Calculated properties

At the PBEsol level, intermetallic AuSn2(100) in #61 (t_film = 3.5 Å) shows an electronic density of states near the Fermi level (within about 0.2 eV) of 0.462 states/eV per atom.
According to r²SCAN, the (111) surface of GdPt3 in Pm-3m (7.1 Å film) has a surface energy per unit area of 1.63 J m-2.
According to PBEsol, the (010) facet of In2AlP3 (indium aluminum phosphide) in #44 (t_film = 6.1 Å) has a surface energy per unit area of 0.79 J m-2.
According to MACE-MPA-0+D3(BJ) (machine-learned potential), P_{O} (site 1 of 3) in HfTi3O8 (hafnium titanium oxide) in #21 (1 of 24 replaced) has a substitutional energy of 7.23 eV.
At the PW91 level, neutral Va_{Ge} (next to 6 Co and 3 Ti) in Co3Ti3Ge2Si in #143 (supercell size: 27 atoms) shows an electronic density of states near the Fermi level (within about 0.4 eV) of 0.802 states/eV per atom.
Experimentally, MgZn3O4 (alloy, P63mc) has a band gap of 3.83 eV (film, optical absorption). At the PBE level, Cu substituting for Zn in MgZn3O4 in P-43m (16.7% Cu) shows a calculated largest energy gap near the Fermi level of 0.375 eV and a calculated HOMO-LUMO energy gap ΔE_HL of 0.000 eV.
According to PBEsol+D3(BJ)+U, neutral Va_{Cd} in CdZn2Te3 (cadmium zinc telluride) in #156 (supercell size: 24 atoms) (remark: doubtful: the moment doesn't fit the electron count, so bands are partly filled on this k-mesh) has a calculated largest energy gap near the Fermi level of 1.023 eV and a calculated HOMO-LUMO energy gap ΔE_HL of 0.000 eV.
According to r2SCAN+rVV10, RuBr3 (ruthenium bromide) in #193 has an electronic density of states near the Fermi level (within about 0.4 eV) of 0.558 states/eV per atom.
Experiment gives Ru (P63/mmc) a work function of 4.6 eV (polycrystal). At the PBE level, the (111) surface of Ru in Fm-3m (6.5 Å film) shows a workfunction of 5.05 eV.
According to r²SCAN, intermetallic MoRu in #187 has an electronic density of states near the Fermi level (within about 0.2 eV) of 0.862 states/eV per atom and a Fermi velocity averaged over the Fermi surface of 5.188 10⁵ m/s.
According to EAM (force field), intermetallic NiFe(100) in #12 (t_film = 8.2 Å) has a surface energy per unit area of 1.55 J m-2.
At the LDA level, the (010) surface of Ge2BiSbTe5 in Cm (12.1 Å film) shows an electron affinity (EA) of 4.29 eV.
At the PBE level, B1 BiY(001) (t_film = 6.3 Å) (remark: doubtful) shows an electronic density of states near the Fermi level (within about 0.2 eV) of 0.116 states/eV per atom.
Experimentally, GaSb (F-43m) has a longitudinal speed of sound of 4.3 km/s, a transverse speed of sound of 2.52 km/s and a Debye temperature of 266 K. At the PBE+D3 level, GaSb (gallium antimonide) shows a polycrystalline P-wave velocity of 3.993 km s⁻¹, a transverse acoustic velocity v_T in polycrystalline form of 2.284 km s⁻¹ and a Debye temperature Θ_D from the average sound velocity of 243.8 K.
According to r²SCAN, neutral Va_{Ti} in TiSi3C4 in #25 (32-atom supercell, referenced to the pure elements) (remark: doubtful: it includes the strain energy of another functional's geometry) has a defect formation energy of 7.15 eV.
At the SevenNet-l3i5 (machine-learned potential) level, Ga substituting for Ge (site 1 of 5) in Ge5SiN8 in Pm (1 in 10) shows a substitutional energy of 0.70 eV.